Computed values

r²SCAN+D3(BJ) run on RbScO2 (space group I-42d) finished: calculated band gap E_g = 4.29 eV
HSEsol run on CsI3Ni(10-10) surface (space group P63/mmc), thickness t = 20.5 Å (remark: not the ground state) finished: calculated band gap E_g = 2.37 eV [observed: bulk CsI3Ni (P63/mmc): optical gap = 1.47 eV (powder, diffuse reflectance)]